Computed values

Compound, Space group, Case, Functional, Remark, Result, expt.
rock-salt SrTe, -, +2.4% strain applied along the [001] axis, HSE06, -, calculated band gap 2.65 eV, unstrained SrTe (Fm-3m): smallest direct gap = 3.6 eV (optical spectroscopy)
SnTiCa2O6, #87, in the Pb2TiSnO6 lattice, PBEsol, -, lowest optical phonon at the zone centre (negative if imaginary) -139.5 cm⁻¹, -
Tl2ClBr, P4/mmm, -, PET-MAD-S 1.6 (machine-learned potential), -, volume 30.2 Å³ per atom, -
ordered Ge0.25Si0.75O2, #5, -, PBEsol, -, volume 14.8 Å³ per atom, -
CaCN2, #166, +2.4% strain applied along the [11-20] axis, PBE, -, "hole mass (harmonic mean over directions) 0.881 m_e; energy relative to the unstrained cell 1.825 meV/atom; uniaxial stress, positive in tension 1.748 GPa", -
HfZrGeTiO8, #82, -, RPBE, -, volume 11.1 Å³ per atom, -
matlockite-type SrFCl, P4/nmm, +2.4% biaxial strain in the (001) plane, PET-MAD-S 1.6 (machine-learned potential), -, "energy relative to the unstrained cell 4.941 meV/atom; mean in-plane stress, positive in tension 1.607 GPa", -
SiGe5P8, Pm, -, PET-MAD-S 1.6 (machine-learned potential), without LO-TO splitting, highest zone-center phonon 507 cm⁻¹, -
AlMoWTa, #216, -, SevenNet-l3i5 (machine-learned potential), -, lowest optical phonon at the zone centre (negative if imaginary) 115.2 cm⁻¹, -
PbLi8O6, #148, -1.6% strain applied along the [0001] axis, SevenNet-0+D3(BJ) (machine-learned potential), -, volume 8.9 Å³ per atom, unstrained PbLi8O6 (R-3): volume = 9.24 Å³/atom (diffraction)
Bi2LaLi3, #164, under biaxial strain of +2% in the (0001) plane, r2SCAN+D3(BJ)-ATM, -, "energy relative to the unstrained cell 5.463 meV/atom; mean in-plane stress, positive in tension 1.758 GPa", -
Pd3Te, #225, -, PET-OMat-S (machine-learned potential), -, formation energy -0.24 eV per atom, -
Au5HI4, #139, -, LDA, doubtful: it includes the strain energy of another functional's geometry, formation energy -0.07 eV per atom, -
GaScO3, #194, under biaxial strain of -2.4% in the (11-20) plane, r2SCAN, -, "energy relative to the unstrained cell 11.98 meV/atom; mean in-plane stress, positive in tension -7.213 GPa", -
Sn2Ge5Te7, #12, -, PET-OMAD-S (machine-learned potential), -, lowest optical phonon at the zone centre (negative if imaginary) -51.74 cm⁻¹, -
Sn2Ge5C, P3m1, -, PBE, -, lowest optical phonon at the zone centre (negative if imaginary) 39.17 cm⁻¹, -